Computed values

LaRu2Si2 (I4/mmm) was studied in r2SCAN, where its vibrational free energy (50 K) equals 42 meV/atom, its vibrational free energy (100 K) equals 40 meV/atom, its vibrational free energy (200 K) equals 25 meV/atom, its vibrational free energy (298 K) equals 1 meV/atom, its vibrational free energy (600 K) equals -114 meV/atom and its vibrational free energy (1000 K) equals -324 meV/atom.
α-cristobalite GaPO4 was studied in r2SCAN, where its volume equals 14.0 Å³ per atom. Measurements on it find a volume of 13.89 Å³/atom (diffraction).
Within r2SCAN, strontium cerium iridium oxide (Sr2CeIrO6) (P2_1/c) is found to have a vibrational free energy (50 K) of 52 meV/atom, a vibrational free energy (100 K) of 50 meV/atom, a vibrational free energy (200 K) of 37 meV/atom, a vibrational free energy (298 K) of 16 meV/atom, a vibrational free energy (600 K) of -88 meV/atom and a vibrational free energy (1000 K) of -282 meV/atom.
Pr4NS3Cl3 (P6_3mc) (at 300 K) was studied in r2SCAN, where its cubic forces at classical thermal displacements percent of harmonic equals 16, its four phonon percent of heat carrying phonons scattering equals 28 and its tunnelling percent of conductivity equals 40.
ScZr9O20 (P1) was studied in r2SCAN, where its volume equals 11.3 Å³ per atom.
Within r2SCAN + SOC, electron transport in NaInCr2O8·2H2O (C2/m) is found to have a Seebeck coefficient at 900 K (doping 1e+18 per cm³) of -828 μV/K, a Seebeck coefficient at 900 K (doping 1e+19 per cm³) of -630 μV/K, a Seebeck coefficient at 900 K (doping 1e+20 per cm³) of -431 μV/K and a Seebeck coefficient at 900 K (doping 1e+21 per cm³) of -232 μV/K.
Within HSE06, the O(1s) photoemission peak of wurtzite BeO is found to have a binding energy from the valence band top of 527.36 eV.
Within r2SCAN + SOC, electron transport in CuH10C10P2O2I (C2) is found to have a Seebeck coefficient at 600 K (doping 1e+18 per cm³) of -721 μV/K, a Seebeck coefficient at 600 K (doping 1e+19 per cm³) of -523 μV/K, a Seebeck coefficient at 600 K (doping 1e+20 per cm³) of -324 μV/K and a Seebeck coefficient at 600 K (doping 1e+21 per cm³) of -125 μV/K.
Within r2SCAN, zinc aluminum chromium selenide (Zn2AlCr3Se8) (R-3m) (at 600 K) is found to have a cubic forces at classical thermal displacements percent of harmonic of 24, a four phonon percent of heat carrying phonons scattering of 10 and a tunnelling percent of conductivity of 5.
Within r2SCAN, ScGeSbO6 (P4_2nm) (at 600 K) is found to have a lattice thermal conductivity within one 100 nm grain (a) of 6.5 W/(m K), a lattice thermal conductivity within one 100 nm grain (b) of 6.5 W/(m K) and a lattice thermal conductivity within one 100 nm grain (c) of 6.7 W/(m K).
Within PBEsol+U, Ruddlesden-Popper Sr3Fe2O6 is found to have a strongest infrared line of 292 cm-1, a strongest infrared line's intensity of 3597 km/mol, a total infrared intensity of 8787 km/mol and a highest polar longitudinal frequency of 674 cm-1.
Within r2SCAN, cubic AgIn5S8 (at 600 K) is found to have a frequency below which heat is carried in 100 nm grains (50%) of 36 cm-1 and a frequency below which heat is carried in 100 nm grains (90%) of 131 cm-1.